Calculated properties

Within WC, rhombohedral Zn2Fe3Ge (space group R-3m, #166) is found to have an electronic DOS in a window of about ±0.2 eV centered on the Fermi energy of 0.778 states/eV per atom, a spin polarization near the Fermi level of -56.14 % and a highest spin magnetic moment among all atomic sites of 1.967 μ_B.

Pb4SnS3Se2 (space group I4/mmm) was studied in MACE-MPA-0 (machine-learned potential), where its average volume per atom equals 28.1 Å³/atom.

CaAgTeF (space group P4/nmm) (+1% uniaxial strain along [001]) was studied in DD-r2SCANH, where its calculated VBM–CBM gap equals 2.53 eV.

Within PBEsol, monoclinic C14H24Si2 (space group C2/m, #12) (P = 0.5 GPa) is found to have a calculated VBM–CBM gap of 4.55 eV.

hexagonal RbAlAsH (space group P63mc, #186) was studied in vdW-DF3-opt1, where its polycrystalline shear modulus in the Voigt-Reuss-Hill approximation equals 24.05 GPa, its E_VRH equals 59.30 GPa, its C11 equals 78.91 GPa, its C12 equals 30.59 GPa and its C13 equals 17.81 GPa.

Within GFN1-xTB (tight binding), Pt3ZrTeSe7 (space group P3m1) (-1.5% uniaxial strain along [11-20]) is found to have a calculated VBM–CBM gap of 0.00 eV.

Within WC, cubic V2CrMn (space group Fm-3m, #225) is found to have an electronic DOS in a window of about ±0.2 eV centered on the Fermi energy of 0.640 states/eV per atom and a mean Fermi velocity ⟨vF⟩ of 4.444 10⁵ m/s.

Within PET-OMAD-S (machine-learned potential), tetragonal Sc3Ni2Ag (space group P4/mmm, #123) is found to have an average volume per atom of 16.5 Å³/atom.

cubic ordered Ta0.5Nb0.5W0.5Mo0.5 (space group F-43m, #216) was studied in PBEsol, where its formation energy per atom equals -0.12 eV atom⁻¹.

CoCu3Sn4 (space group P-3m1) was studied in HSE06, where its electronic DOS in a window of about ±0.2 eV centered on the Fermi energy equals 0.296 states/eV per atom.

K2HfTaO6 (space group P4/mmm) (P4/mmm order with 33% unlike pairs) was studied in PBEsol, where its average volume per atom equals 13.4 Å³/atom.

Within AM05, cubic TaB (space group Fm-3m, #225) is found to have a bulk elastic modulus of 272 GPa. Experimentally, TaB (Cmcm) has a bulk modulus of 302 GPa (compression measurement).

Within HLE16, tetragonal Rb2SCl4Br2 (space group I4/mmm, #139) is found to have a hole effective mass mh* harmonically averaged over directions of 2.373 m₀.

monoclinic ordered Ta0.5Nb0.5I3Br (space group C2, #5) (-0.75% uniaxial deformation along [010]) was studied in r2SCAN+D3(BJ), where its electron band mass equals 1.44 m₀.

monoclinic Ti2W2CoPt3Si8 (space group C2/m, #12) was studied in PBEsol, where its electronic DOS in a window of about ±0.4 eV centered on the Fermi energy equals 0.465 states/eV per atom.

Within MACE-MPA-0 (machine-learned potential), NiCo2HfO6 (space group R3) is found to have an average volume per atom of 10.5 Å³/atom.

cubic HfPt7 (space group Fm-3m, #225) was studied in WC, where its electronic DOS in a window of about ±0.2 eV centered on the Fermi energy equals 1.031 states/eV per atom.

trigonal SnPtS4 (space group P3m1, #156) ((0001) biaxial strain, ε = -3%) was studied in LDA, where its hole effective mass mh* harmonically averaged over directions equals 1.457 m₀.

Sr4La4Sb3As (space group Amm2) was studied in r2SCAN, where its average volume per atom equals 34.0 Å³/atom.

Within MACE-MPA-0+D3(BJ) (machine-learned potential), Lu2SeO5 (space group Aem2) is found to have a formation energy per atom of -2.86 eV atom⁻¹.

KPH (space group P1) (+3% uniaxial strain along [100]) was studied in CAM-B3LYP, where its calculated VBM–CBM gap equals 5.58 eV.

cubic MgW5Se8 (space group F-43m, #216) was studied in PET-OMat-S (machine-learned potential), where its polycrystalline shear modulus in the Voigt-Reuss-Hill approximation equals 21.25 GPa, its E_VRH equals 59.86 GPa, its C11 equals 135.1 GPa, its C12 equals 96.27 GPa, its C44 equals 22.55 GPa and its νH equals 0.409.

Within rVV10, triclinic C6H16O14 (space group P-1, #2) is found to have an electron band mass of 0.67 m₀.

Within HSE06, tetragonal SrInAlSe4 (space group P4/nbm, #125) is found to have a mass per unit volume of 4.468 g/cm3, an average nearest-neighbor distance ⟨dNN⟩ of 2.558 Å, a lattice parameter a of 7.854 Å, a c of 6.572 Å and an average distance from the In site to its 4 nearest neighbors of 2.601 Å.

Within r2SCAN, cubic ZrFeCo4 (space group F-43m, #216) ((001) biaxial strain, ε = -1.2%) is found to have an electronic DOS in a window of about ±0.2 eV centered on the Fermi energy of 0.745 states/eV per atom, a spin polarization near the Fermi level of -45.38 %, a highest spin magnetic moment among all atomic sites of 3.102 μ_B, an orbital magnetic moment of the most magnetic element of 0.072 μ_B, a strain energy Es of 2.125 meV per atom and a direction-averaged in-plane stress σip (positive for tension) of -2.264 GPa.

monoclinic Ba2Bi2O7 (space group C2/m, #12) ((010) biaxial strain, ε = -2.4%) was studied in r2SCAN, where its electron band mass equals 0.62 m₀.

Within WC, TiFePd2 (space group I4/mmm) (remark: doubtful) is found to have an average volume per atom of 14.0 Å³/atom.

Within MS1, tetragonal Hf3Ge2 (space group P4/mbm, #127) (sheared by +6.75% between the [001] and [110] axes) is found to have an electronic DOS in a window of about ±0.2 eV centered on the Fermi energy of 0.698 states/eV per atom.

monoclinic ordered Cd0.75Zn0.25S0.5Te0.5 (space group Pm, #6) was studied in r2SCAN, where its electron band mass equals 0.12 m₀.

Within GW (G0W0 from r2SCAN), BaSrAu2O8 (space group P1) is found to have a calculated VBM–CBM gap of 2.09 eV.

LiAs3O8 (space group C2/m) was studied in PBEsol, where its formation energy per atom equals -1.31 eV atom⁻¹.

Within OFR2, Sb2B2P3As (space group P3m1) (on the lattice of Al2B2P3As) is found to have an electronic DOS in a window of about ±0.2 eV centered on the Fermi energy of 0.334 states/eV per atom.